DFT-r2SCAN predicts that AuBe<sub>7</sub>Mg<sub>8</sub>P<sub>32</sub>Si<sub>16</sub> (space group I-4) has a mass density of 2.59 g/cm^3, a decomposition energy (negative if stable) of 60 meV per atom and an atomization energy per atom of 3.96 eV atom⁻¹.
r2SCANh gives BeMg<sub>16</sub>S<sub>8</sub>Se<sub>16</sub>Zn<sub>7</sub> (space group Pm) a volume of 23.5 Å³ per atom.
DFT-r2SCAN gives Co<sub>3</sub>Si<sub>7</sub>Y<sub>3</sub> (space group Amm2) a K<sub>0</sub> of 133 GPa.
DFT-HSE06 predicts that γ-B has a hole Fermi surface complexity factor (HSE06) of 8.1, a smallest principal hole effective mass (HSE06) of 0.24 m_0, a maximum effective mass of holes over all directions with the HSE06 hybrid functional of 2.29 m_0, a min[E<sub>VB1</sub>(k) − E<sub>VB2</sub>(k)] for the top two valence bands near the VBM (HSE06) of 0.00 eV, an assured hole Fermi surface complexity factor (HSE06) of 8.1 and an assured hole DOS mass m<sub>dh</sub> calculated with the HSE06 hybrid functional of 2.18 m_0.
DFT-HSE06 gives LaGaTeO6 (space group P-31c) a calculated band gap E<sub>g</sub> of 5.33 eV.
DFT-PBEsol predicts that Al<sub>2</sub>Fe<sub>3</sub>Si<sub>3</sub> (space group P-1) has a modulus of rigidity of 125 GPa and a modulus of elasticity of 307 GPa. As measured, it has a shear modulus of 102 GPa (polycrystal, 98% dense, ultrasonic sound velocities) and a Young's modulus of 249 GPa (polycrystal, 98% dense, ultrasonic sound velocities).
r2SCAN+rVV10 gives GeS<sub>2</sub>-II a K<sub>0</sub> of 27 GPa. In the lab, GeS2 (amorphous) shows a bulk modulus of 13.5 GPa.
DFT-PBEsol gives the (010) surface of Sc5Si4 (space group Pnma) a work function of 4.79 eV.